Benchmark for ICl (P21/c)

### Formation energy
| source | value | notes |
|---|---|---|
| LDA | -0.693 eV/atom | calculated |
| optB88-vdW | -0.273 eV/atom | calculated |
| LAK | -0.247 eV/atom | calculated |
| PBEsol | -0.197 eV/atom | calculated |
| revPBE+D3 | -0.235 eV/atom | calculated |
| r2SCAN0 | -0.159 eV/atom | calculated |
| HSE06+D3 | -0.206 eV/atom | calculated |
| rev-vdW-DF2 | -0.245 eV/atom | calculated |
| r2SCAN | -0.205 eV/atom | calculated |
| HSEsol | -0.162 eV/atom | calculated |
| r2SCAN-L | -0.201 eV/atom | calculated |
| vdW-DF-cx | -0.245 eV/atom | calculated |
| MACE-MPA-0+D3(BJ) (machine-learned potential) | -0.554 eV/atom | calculated |
| BEEF-vdW, with its ensemble's spread | -0.235 eV/atom | calculated |
| experiment | -8.44 kcal/mol, or -0.183 eV/atom | formation enthalpy, α, 298 K |
| experiment | -35 kJ/mol, or -0.181 eV/atom | formation enthalpy, monoclinic |
| experiment | -33.6 kJ/mol, or -0.1741 eV/atom | formation enthalpy |

### Volume
| source | value | notes |
|---|---|---|
| vdW-DF-cx | 33.3 Å³/atom | calculated |
| r2SCAN0 | 37.52 Å³/atom | calculated |
| LAK | 35.66 Å³/atom | calculated |
| LDA | 29.4 Å³/atom | calculated |
| PET-OMATPES (a learned potential that was trained on r2SCAN), at its own relaxed structure and not DFT's | 37.48 Å³/atom | calculated |
| vdW-DF2 | 37.84 Å³/atom | calculated |
| r2SCAN+D4 | 34.89 Å³/atom | calculated |
| r2SCAN | 37.29 Å³/atom | calculated |
| HSEsol | 36.64 Å³/atom | calculated |
| PBEsol | 35.75 Å³/atom | calculated |
| MACE-MPA-0+D3(BJ) (machine-learned potential) | 35.53 Å³/atom | calculated |
| rVV10 | 33.34 Å³/atom | calculated |
| HSE06+D3 | 33.2 Å³/atom | calculated |
| optB86b-vdW | 33.25 Å³/atom | calculated |
| experiment | 35.72 Å³/atom | diffraction |

### Density
| source | value | notes |
|---|---|---|
| rVV10 | 4.043 g/cm³ | calculated |
| HSEsol | 3.67 g/cm³ | calculated |
| r2SCAN+rVV10 | 4.04 g/cm³ | calculated |
| HSE06+D3 | 4.06 g/cm³ | calculated |
| r2SCAN+D4 | 3.86 g/cm³ | calculated |
| rev-vdW-DF2 | 4.03 g/cm³ | calculated |
| experiment | 3.86 g/cm³ | 293 K, approximate |
| experiment | 3.66 g/cm³ | β, 273 K |
| experiment | 3.85 g/cm³ | α, 273 K |